Computed values

## ZrTaC2 [P4/mmm, No. 123], (110) facet, 4.6 Å slab
PET-OMat-S (machine-learned potential) results
surface energy: 1.52 J/m2

## Ga3AlO6 [Cm]
HSE06@PBE results
calculated widest gap near the Fermi level: 4.537 eV
calculated gap between filled and empty levels: 4.537 eV
expt.: Al0.5Ga1.5O3 (alloy, monoclinic beta, C2/m): band gap 5.15 eV (film, XPS energy loss onset)

## KNaTe [Pnma, No. 62], (001) facet, 14.1 Å slab
PBE+D4 results
ionization potential: 3.58 eV

## Hg4CdSeTe4 [R3m], (11-20) surface, 6.8 Å film
r2SCAN+rVV10 results
electron affinity: 4.12 eV

## SnGeSeTe [Pm, No. 6]
DFT (LDA) results
remark: doubtful: the gap is so narrow that the bands may be inverted
hole mass (harmonic mean over directions): 0.224 m_e

## LuAl3O6 [R3], neutral Al vacancy (site 2 of 3), 40-atom cell
DFT-PBEsol results
calculated widest gap near the Fermi level: 5.038 eV
calculated gap between filled and empty levels: 0.186 eV

## BiSbSeTe2 [C2/m, No. 12]
PBE+D3(BJ) results
lattice constant a: 19.87 Å
lattice constant b: 4.241 Å
lattice constant c: 7.357 Å
density: 7.177 g/cm³
mean distance to the nearest neighbour: 2.994 Å
β of the conventional cell: 97.07 °

## CaMnO3 [Pnma], (100) surface, 10.6 Å film
SevenNet-l3i5 (machine-learned potential) results
remark: not the ground state
surface energy: 0.93 J/m2

## Pt2CuAl [P4/mmm], Ge substituting for Al, 1 in 8
BLYP results
remark: doubtful: it includes the strain energy of another functional's geometry
substitution energy: 2.30 eV

## MgSn2O3 [Cmme]
PBE+D3(BJ) results
lattice constant a: 5.487 Å
lattice constant b: 16.37 Å
lattice constant c: 4.674 Å
density: 4.899 g/cm³
mean distance to the nearest neighbour: 2.113 Å
mean spacing of the layers: 4.675 Å

## NaLiAl2O4 [C2/m, No. 12], (010) facet, 5.7 Å slab
HSE06@PBE results
electron affinity: 1.67 eV

## GaSe [P-6m2], sheet, 2 layers
DFT (LDA) results
electron affinity: 4.07 eV
expt.: GaSe (phase not stated): electron affinity 3.35 eV

## Bi2Sb2SeTe5 [C2/m, No. 12], 2D sheet, 1 layer thick
r2SCAN+rVV10 results
ionization potential: 5.36 eV

## Cr2AsSb [Pmn21]
DFT (LDA) results
magnetic moment: 1.25 μB/atom

## C15 YAl2, substitutional Ge on the Al site (Ge(Al)), 1 in every 16 substituted
DFT (LDA) results
density of states within about 0.4 eV of the Fermi level: 0.469 states/eV per atom

## GeP [C2/m, No. 12], 2D sheet, 1 layer thick
PBE+D3(BJ) results
hole mass (harmonic mean over directions): 0.430 m_e